1. Te<sub>2</sub>O<sub>5</sub> in P2<sub>1</sub>/c: HSE06 lattice thermal conductivity along a at 300 K by the Boltzmann equation in HSE06 6.00 W/(m K), lattice thermal conductivity along b at 300 K by the Boltzmann equation in HSE06 7.77 W/(m K), lattice thermal conductivity along c at 300 K by the Boltzmann equation in HSE06 1.94 W/(m K), free path beyond which half of the heat is carried at 300 K by the Boltzmann equation in HSE06 21.0 nm, mean lattice thermal conductivity with one isotope of each element at 300 K by the Boltzmann equation in HSE06 5.30 W/(m K), share of the heat-carrying phonons' scattering that is by four-phonon collisions at 300 K by the Boltzmann equation in HSE06 11.1 %
2. MgIn<sub>3</sub>SnP<sub>5</sub> in P1, bands: hse06, direction: fastest, kelvin: 300, field: 100, length: 50: ensemble Monte Carlo (on r2SCAN's valleys corrected by HSE06) maximum drift velocity of electrons 2.12 10⁷ cm/s, field at which electrons reach 90% of their maximum velocity 12 kV/cm, field at the electrons' peak velocity 17 kV/cm, fall of the electrons' velocity between the field of its maximum and twice that field 35 %, drift velocity of electrons at 100 kV/cm 0.72 10⁷ cm/s, mean energy of electrons at 100 kV/cm 0.637 eV
3. Cu<sub>3</sub>Al<sub>2</sub> in P-3m1: r2SCAN width of the hyperbolic range of photon energy 0.00 eV, chroma C* 23, lightness L* 84, redness a* 4, yellowness b* 23, least plasma energy over polarisations 6.02 eV
4. antiperovskite Mn3NiN in Pm-3m: r2SCAN magnetic moment 0.00 μB per atom
5. Y<sub>3</sub>Ni<sub>2</sub>Be<sub>2</sub>Si<sub>4</sub> in Immm: r2SCAN formation energy -0.76 eV per atom
6. ordered Mg<sub>0.25</sub>Hg<sub>0.75</sub>As<sub>4</sub> in P1, temperature: 600, bands: hse06, carriers: holes, doping: 19: AMSET without the carriers' screening of phonons (r2SCAN's bands fitted to HSE06's, with spin-orbit coupling) Seebeck coefficient with 10¹⁹ holes per cm³ at 600 K by AMSET 456 μV/K, peak power factor with holes at 600 K by AMSET 9.8 μW/(cm K²), peak power factor with holes at 600 K by AMSET along the best axis 16.5 μW/(cm K²), ratio of the best axis's peak power factor with holes at 600 K by AMSET to the worst axis's at that doping 5.7, peak figure of merit with holes at 600 K for an assumed lattice 0.43
7. ZrTiTa4O8N4 in P-1, gap: own, wavelength: 589, thickness: 500: r2SCAN with independent particles and r2SCANh's gap, where absorption reaches 1 per μm (remark: by direct transitions alone, 0.25 eV above the indirect gap) photon energy at which absorption reaches 1 per μm 3.63 eV
8. PtSnO<sub>4</sub> in I4<sub>1</sub>md: Boltzmann equation in r2SCAN share of the lattice thermal conductivity that is tunnelling between modes at 300 K by the Boltzmann equation in r2SCAN 2.33 %, ratio of the best direction's lattice thermal conductivity to the worst's at 300 K by the Boltzmann equation in r2SCAN 1.50, lattice thermal conductivity in its worst direction at 300 K by the Boltzmann equation in r2SCAN 16.69 W/(m K), mean width of the phonons, as a share of their frequency, at 300 K by the Boltzmann equation in r2SCAN 0.83 %, mean lattice thermal conductivity in r2SCAN at 300 K 19.5 W/(m K)
9. titanite-type CaSi<sub>2</sub>O<sub>5</sub> in C2/c: HSE06 calculated least direct gap 7.19 eV
10. CuGeAsS in R3m: HSE06 formation energy -0.28 eV per atom
11. NaAgPa2N4 in P-3m1: HSE06 volume 16.2 Å³ per atom
12. Fe<sub>2</sub>CoNi in Fm-3m, (111) facet: r2SCAN work function 4.21 eV
13. YHfZr<sub>4</sub>GeNbO<sub>16</sub> in P-42m, (113) facet: r2SCAN surface energy 1.45 J/m²
14. InO in P6<sub>3</sub>/mmc: r2SCAN calculated band gap 0.00 eV
15. LiNbO3 in Pnma: HSE06 volume 10.5 Å³ per atom; vs experiment: LiNbO3 (R3c): volume = 10.62 Å³/atom (293 K, diffraction)
16. ScHf<sub>2</sub>N<sub>3</sub> in P-3m1: r2SCAN volume 11.5 Å³ per atom